Calculated properties

- RbFeAs (P4/nmm, tetragonal): r2SCAN+rVV10 largest atomic moment 3.03 μB, magnetisation 0.00 T, lead of parallel spins over the best other order -328.6 meV per magnetic atom
- ScHfSi (Pnma): PBE formation energy -0.55 eV per atom
- SrSn2As2 (R-3m): r2SCAN+rVV10 volume 27.6 Å³ per atom; vs experimental value: volume 27.27 Å³/atom (diffraction)
- Li$_{10}$Ti$_3$Si$_2$O$_{15}$ (Cmc2$_1$, orthorhombic): r2SCAN energy above competing phases 48 meV/atom, cohesive energy 5.49 eV/atom
- potassium tribromide (Pnma, orthorhombic): PBE density 3.20 g/cm³, energy above competing phases -40 meV/atom, cohesive energy 2.18 eV/atom
- Tl$_3$BaInTe$_3$ (Fmm2, orthorhombic): r2SCAN+rVV10 shear modulus 8 GPa, Young's modulus 20 GPa
- AgHg$_2$AlS$_4$ (I$\bar{4}$2m, tetragonal): r2SCAN+rVV10 density 5.95 g/cm³, energy above competing phases 27 meV/atom, cohesive energy 3.13 eV/atom
- cesium perchlorate (I4$_1$/amd, tetragonal): PBE0 magnetic moment 0.00 μB per atom